Compound	Symmetry	Case	Functional	Remark	Result	measured
ordered GeS0.5Se1.5	C2	+2% biaxial strain in (100), no Poisson relaxation	GGA-PBE	-	energy relative to the unstrained cell 1.730 meV/atom; mean in-plane stress, positive in tension 0.542 GPa	-
GeSc4Te7	P-3m1	-	LDA (VWN)	-	calculated smallest direct gap 0.958 eV	-
TaSi3C4	P3m1	-	SevenNet-0 (machine-learned potential)	-	energy of formation -0.21 eV/atom	-
Hf2Zr3TiN6	Cm	(001) biaxial strain, ε = +1.5%	GGA-PBE	-	density of states within about 0.4 eV of the Fermi level 0.358 states/eV per atom	-
YSc2N3	P-3m1	-1% biaxial strain in the (10-10) plane	GGA-PBEsol	-	density of states within about 0.2 eV of the Fermi level 0.031 states/eV per atom; energy relative to the unstrained cell 3.545 meV/atom; mean in-plane stress, positive in tension -4.533 GPa	-
Au10InBi	C2	-	PET-OMat-S (machine-learned potential)	without LO-TO splitting	top optical phonon 134 cm-1	-
Janus SnSSe	P3m1	+1.5% biaxial strain in the (0001) plane, other dimensions held	LDA	-	lowest optical phonon at the zone centre (negative if imaginary) 146.3 cm⁻¹	-
Ca5Ga2As6	Pbam	(100) biaxial strain, ε = +2.4%	r²SCAN	-	energy relative to the unstrained cell 10.48 meV/atom; mean in-plane stress, positive in tension 2.883 GPa	-
ordered AlP0.5As0.5	Cm	-	GGA-PBEsol	-	energy relative to the Cc structure 0.61 meV/atom	-
CsRbHfCl6	F-43m	-	GGA-PBE	-	lowest optical phonon at the zone centre (negative if imaginary) 18.88 cm⁻¹; mean electronic relative permittivity 2.717; long-wavelength refractive index (mean over directions) 1.649; birefringence (extraordinary less ordinary index) 0.000	-
CdBeSSe	P3m1	-	GGA-PBEsol	-	elastic constant C13 43.02 GPa; elastic constant C33 161.1 GPa; elastic constant C44 23.67 GPa; Poisson's ratio (Hill average) 0.322; longitudinal speed of sound in a polycrystal 4.556 km/s; transverse speed of sound in a polycrystal 2.337 km/s	-
Cd2Co12Si7	P-6	-	GGA-PBE	-	lattice constant a 9.080 Å; lattice constant c 3.611 Å	-
K2Ge2Br3I3	Cm	-	GGA-PBEsol	-	volume 37.5 Å³/atom	-
tetrataenite (NiFe)	-	-	r²SCAN	-	density of states within about 0.2 eV of the Fermi level 0.569 states/eV per atom; mean Fermi velocity 5.226 10⁵ m/s; spin polarisation near the Fermi level -50.93 %; largest spin moment on one atom 2.844 μB	Fe0.5Ni0.5 (alloy, Fm-3m): ordered moment 2.6 μB (for Fe, neutron diffraction and magnetometry)
potassium strontium orthovanadate	P212121	-	PBE+U	-	lattice constant a 5.941 Å; lattice constant b 7.567 Å; lattice constant c 10.09 Å	a = 5.865, b = 7.491, c = 10.021 Å (diffraction, on the paper's own axes)
Ag2PbAsI	P3m1	-	rev-vdW-DF2	-	lowest optical phonon at the zone centre (negative if imaginary) 29.55 cm⁻¹	-
MgCuAl4O8	F-43m	-	GGA-PBEsol	-	energy of formation -2.69 eV/atom	-
Cd3SSeTe	P3m1	-	GGA-PBEsol	-	density 5.529 g/cm³; mean distance to the nearest neighbour 2.623 Å; lattice constant a 4.330 Å; lattice constant c 21.30 Å; mean distance from the Cd site to its 4 nearest neighbours 2.660 Å	-
Hf3VSe8	-	2D slab, both in-plane lattice constants changed by -1.6%	revPBE	doubtful: the average over energy may be far from the value at the Fermi level itself, and can even change the other way	density of states within about 0.2 eV of the Fermi level 0.431 states/eV per atom	-
Rb4Si2GeCS2	Cm	uniaxially strained by +0.8% along [100]	GGA-PBE	-	lattice constant a 14.55 Å; lattice constant b 5.959 Å; lattice constant c 7.408 Å; density 3.111 g/cm³; mean distance to the nearest neighbour 2.566 Å; shortest distance from Si to its first shell of neighbours 1.816 Å	-
ordered In0.5GaAl0.5O3	R3	(0001) biaxial strain, ε = -2.4%	HSE06@PBE	-	calculated smallest direct gap 4.748 eV	-
ordered In0.5Ga1.5O3	Cm	-	MACE-MPA-0 (machine-learned potential)	without LO-TO splitting	top optical phonon 703 cm-1	-
TaMoSe4	P-6m2	+3% biaxial strain in (0001), no Poisson relaxation	PBE+D3(BJ)	-	lowest optical phonon at the zone centre (negative if imaginary) 24.93 cm⁻¹	-
Cu2PbO2	C2/c	(010) biaxial strain, ε = -0.75%	GGA-PBE	doubtful	hole mass (harmonic mean over directions) 1.403 m_e	-